UTc3C in #221, wavelength: 633, thickness: 10 by PBEsol, for the best-conducting or the mean polarisation (remark: above a zero of ε1 at 0.40 eV that is too damped to count) -> lowest plasmon resonance energy (max-conductivity or avg. polarization) 12.59 eV
MgAu5 in #189 by r2SCAN -> mass per unit volume 16.02 g/cc, formation energy ΔEcp relative to the most competing phases 20 meV per atom, energy of cohesion 3.40 eV per atom, electronic DOS g(EF) 0.26 per eV per atom
LiCuO in #67 by HSE06 -> calculated smallest valence-to-conduction band separation at the same k-point 2.78 eV, mass per unit volume 4.65 g/cc, formation energy ΔEcp relative to the most competing phases 61 meV per atom
Li2HfN2 in #164 by optB86b-vdW -> volume per atom 9.9 A^3/atom
CaMg2GaN3 in Imm2 by r2SCAN, of the electrons alone, at long wavelengths -> RI 2.274, birefringence magnitude 0.097
beta-silver orthovanadate by r2SCAN+rVV10 -> maximum eigenvalue of the hole effective-mass tensor 2.62 m₀, separation ΔE between the top valence band and the next lower band at the hole band edge 0.77 eV, closest approach in energy of the next band to the lowest conduction band in the vicinity of the CBM 1.55 eV, smallest separation ΔE_min to the next band for near-edge hole states 0.47 eV, magnitude of the exchange splitting of the conduction band edge 0.00 eV, depth of the highest opposite-spin valence state below the valence band maximum 0.00 eV
Cs2TlBiBr6 in #14, temperature: 300, bands: hse06, carriers: holes, doping: 19 by strained cells' stresses (r2SCAN+rVV10) -> longitudinal elastic constant cl (input to AMSET) 23 GPa
CuZnGa2 in #123 by r2SCAN -> mass per unit volume 7.62 g/cc, formation energy ΔEcp relative to the most competing phases 134 meV per atom, energy of cohesion 2.71 eV per atom, electronic DOS g(EF) 0.32 per eV per atom
CsAuBrCl2 in #139 by r2SCAN+rVV10 -> mass per unit volume 5.20 g/cc, formation energy ΔEcp relative to the most competing phases 15 meV per atom, energy of cohesion 2.95 eV per atom
Sc2ReB2 in #127 by a learned potential, which relaxed it where DFT didn't -> MLIP-relaxed volume 12.89 A^3/atom, formation energy ΔEf predicted by a machine-learned interatomic potential (MLIP) for its own relaxed structure -0.413 eV per atom, MLIP E_hull (MLIP-relaxed structure) 219 meV per atom
BaTiB2O6 in #31 by r2SCAN -> net magnetization 0.00 Bohr magnetons per atom
Lu2MgRh in #225 by r2SCAN+rVV10, from the optical spectrum -> intraband plasma frequency 4.68 eV
ZrTa5C3 in #157 by r2SCAN, for the best-conducting or the mean polarisation -> lowest plasmon resonance energy (max-conductivity or avg. polarization) 21.80 eV
VO2(ClO2) in #4 by r2SCAN+rVV10 -> lowest optical phonon frequency 75 cm⁻¹, wavenumber of the highest vibrational mode at the Brillouin zone center with TO–LO splitting 1019 cm⁻¹, combined spectral width of the hyperbolic regions 495 cm⁻¹, lowest polar phonon frequency 109 cm⁻¹
Pd2In3 in #164 by PBEsol -> ΔHf -0.50 eV per atom [experiment: formation enthalpy = -285 kJ/mol (300 K, high-temperature direct drop calorimetry)]
Mg3GaN in #221 by PBEsol -> volume per atom 15.5 A^3/atom